## MgAl2O4 spinel (Fd-3m), -0.8% biaxial strain in the (111) plane
rigid-ion Morse (force field) results
average volume per atom: 9.3 Å³/atom
measured: unstrained MgAl2O4 (Fd-3m): volume 9.45 Å³/atom (diffraction)

## selenium (C2/m), at 3 GPa
HSE06+D3(BJ) results
average volume per atom: 23.4 Å³/atom
measured: Se (P21/c) at ambient pressure: volume 29.81 Å³/atom (299 K, diffraction)

## cubic BAs (F-43m), -1% biaxial strain in the (110) plane
r2SCAN meta-GGA results
average volume per atom: 13.5 Å³/atom
measured: unstrained BAs (F-43m): volume 13.63 Å³/atom (diffraction)

## PdBaSiGe2 (I4mm), +3% biaxial strain in the (100) plane
DFT (PBEsol) results
average volume per atom: 21.1 Å³/atom

## VHfSi2O7 (C2), at 4.5 GPa
PET-OMat-S (machine-learned potential) results
average volume per atom: 11.7 Å³/atom

## WTiSc (Imma)
PET-OMat-S (machine-learned potential) results
average volume per atom: 19.2 Å³/atom

## SnCuAsSe (R3m)
SevenNet-l3i5 (machine-learned potential) results
average volume per atom: 25.1 Å³/atom

## In3Al2P5 (I-4m2)
PET-OMAD-S (machine-learned potential) results
average volume per atom: 23.3 Å³/atom

## In4Cu2SbPSe4 (C222)
r2SCAN meta-GGA results
average volume per atom: 26.4 Å³/atom

## Ag3Pt (Pm-3m), -1% biaxial strain in the (111) plane
DFT (PBEsol) results
average volume per atom: 15.9 Å³/atom

## In3Al4P4As3 (R3m)
DFT (PBEsol) results
average volume per atom: 23.5 Å³/atom

## gamma-silicon nitride
r2SCAN meta-GGA results
average volume per atom: 8.2 Å³/atom
measured: Si3N4 (P63/m): volume 10.39 Å³/atom (150 K, diffraction)

## α-ThSi2-type LaSi2 (I41/amd)
rMS-RPBEl results
average volume per atom: 21.6 Å³/atom

## Sc2O (P-3m1)
MS-PBEl results
average volume per atom: 16.0 Å³/atom

## tin (I4/mmm)
r2SCAN meta-GGA results
average volume per atom: 37.5 Å³/atom
measured: Sn (I41/amd): volume 27.05 Å³/atom (diffraction)

## In5P3S3 (Pmm2)
MS1 results
average volume per atom: 27.2 Å³/atom

## Rh4Bi4Se3S (R3)
DFT (PBEsol) results
average volume per atom: 20.3 Å³/atom

## ZnSr2O2Br2 (C2/m)
r2SCAN meta-GGA results
average volume per atom: 22.0 Å³/atom

## Pd2Ta (I4/mmm)
r²SCAN+D3(BJ)-ATM results
average volume per atom: 15.7 Å³/atom
measured: Pd2Ta (Immm): volume 15.36 Å³/atom (diffraction)

## Ni2BaP2 (I4/mmm), +2.4% biaxial strain in the (001) plane
vdW-DF3-opt1 results
average volume per atom: 18.3 Å³/atom

## MgS2 (R-3m)
DFT-LDA results
average volume per atom: 19.6 Å³/atom

## D022 TaPd3 (I4/mmm), +1.5% biaxial strain in the (001) plane
r2SCAN meta-GGA results
average volume per atom: 15.4 Å³/atom
measured: unstrained TaPd3 (I4/mmm): volume 15.01 Å³/atom (diffraction)

## Ti3W (Cmcm)
DFT (PBEsol) results
average volume per atom: 16.0 Å³/atom

## GaMo2Ti (P4/mmm)
r2SCAN meta-GGA results
average volume per atom: 15.3 Å³/atom

## InGaAl2Sb4 (P-42m)
r2SCAN meta-GGA results
average volume per atom: 30.7 Å³/atom

## PtPd2NiV8 (C2/m)
HSE03 results
average volume per atom: 13.3 Å³/atom

## CdSe (Fm-3m), +2% biaxial strain in the (001) plane
r²SCAN+D3(BJ) results
average volume per atom: 23.2 Å³/atom
measured: unstrained CdSe (P63mc): volume 28.05 Å³/atom (diffraction)

## GaIn4PAs4 (Imm2)
DFT (PBEsol) results
average volume per atom: 26.5 Å³/atom

## MoTa2 (C2/m)
EAM (force field) results
average volume per atom: 17.1 Å³/atom

## Al3InN2As2 (P3m1), +0.5% biaxial strain in the (11-20) plane
PET-OMAD-S (machine-learned potential) results
average volume per atom: 17.6 Å³/atom

## Al2CoLaMg (P4/mmm)
DFT-LDA results
average volume per atom: 19.1 Å³/atom

## Sc2InGaN4 (R3m)
PET-OMAD-S (machine-learned potential) results
average volume per atom: 11.1 Å³/atom